Simulation summary

DFT-LDA gives rock-salt scandium monosulfide a volume of 16.5 Å^3/atom. Measurements on it find a volume of 17.23 Å³/atom (diffraction).
PET-OMAD-S (machine-learned potential) predicts that tetragonal intermetallic LiMg in #123 (remark: doubtful) has a volume of 19.8 Å^3/atom.
r2SCAN meta-GGA gives L12 Pt₃Al (+1.6% biaxial strain in (001), no Poisson relaxation) a calculated electronic band gap of 0.00 eV.
DFT (PBEsol) predicts that tetragonal titanium palladium silicide TiPdSi₂ in #123 has a ΔEf of -0.58 eV atom⁻¹.
r2SCAN meta-GGA gives Y2PbZrO6 in R32 (remark: doubtful: it includes the strain energy of another functional's geometry) a ΔEf of -3.07 eV atom⁻¹.
AM05 gives trigonal Te in P3121 an elastic constant C44 of 44.83 GPa, a polycrystalline Poisson's ratio ν (Hill average) of 0.214, a longitudinal sound speed in the polycrystalline material of 3.093 km/s, a transverse acoustic velocity vT in polycrystalline form of 1.866 km/s and a Debye temperature (elastic) of 193.0 K. Experiment gives it a C44 of 31.4 GPa (trigonal, adiabatic), a Poisson's ratio of 0.33 (hexagonal), a longitudinal speed of sound of 2610 m/s (hexagonal, 293 K), a transverse speed of sound of 1.41 km/s (polycrystal, 98% dense, ultrasonic pulse-echo) and a Debye temperature of 153 K (low temperature limit).
DFT (PBE) predicts that NiCu2Al in F-43m has a ΔEf of -0.26 eV atom⁻¹.
r²SCAN+rVV10 gives cubic LaTiO3 in Pm-3m (+2.4% biaxial strain in the (001) plane, other dimensions held) a density of states within about 0.2 eV of the Fermi energy of 0.432 states/eV per atom, a strain energy Es of 17.99 meV per atom and an average in-plane normal stress (+ tensile, − compressive) of 9.820 GPa.
DFT (PBEsol) gives cubic sodium hexafluoroarsenate (NaAsF₆) in #225 (remark: doubtful; without LO-TO splitting) a highest optical phonon frequency at Γ of 663 cm^-1.
DFT (PBE) gives tetragonal potassium lanthanum ruthenium oxide KLaRu₂O₆ in #123 ([001] axis strained uniaxially by +1.2%) (remark: doubtful) a near-EF spin polarization of 20.90 % and a highest spin magnetic moment among all atomic sites of 0.617 μ_B.
PET-MAD-S 1.6+D3(BJ) (machine-learned potential) gives hexagonal ordered W₀.₂₅Mo₀.₇₅Se₂ in #187 ([11̄00] axis strained uniaxially by +0.5%) a strain energy Es of 0.268 meV per atom and a uniaxial stress (tension positive) of 0.817 GPa.
MACE-MPA-0+D3(BJ) (machine-learned potential) gives ZrGeO4 in P-421m an elastic constant C44 of 94.81 GPa, a polycrystalline Poisson's ratio ν (Hill average) of 0.291, a longitudinal sound speed in the polycrystalline material of 7.477 km/s, a transverse acoustic velocity vT in polycrystalline form of 4.060 km/s and a Debye temperature (elastic) of 601.3 K.
DFT (PBE) gives Ga2SiO5 in Pnma (-3% biaxial strain in the (010) plane) a volume of 11.3 Å^3/atom.
DFT (PBEsol) predicts that La2CuVS6 in Fm-3m has a density of 5.032 g/cm³, a ⟨dNN⟩ of 2.483 Å, a lattice constant a of 9.172 Å and an average distance from the V site to its 6 nearest neighbors of 2.292 Å.
LAK predicts that cubic tin carbide SnC₇ in #215 has a bulk modulus B0 of 264 GPa.
DFT (PBE) predicts that tetragonal lanthanum titanium aluminum oxide La₃TiAl₂O₉ in #123 (uniaxial ε_[110] = +2%, ε⊥ = 0) has a density of states within about 0.4 eV of the Fermi energy of 0.211 states/eV per atom, a near-EF spin polarization of 30.62 %, a highest spin magnetic moment among all atomic sites of 0.522 μ_B, a strain energy Es of 4.211 meV per atom and a uniaxial stress (tension positive) of 6.070 GPa.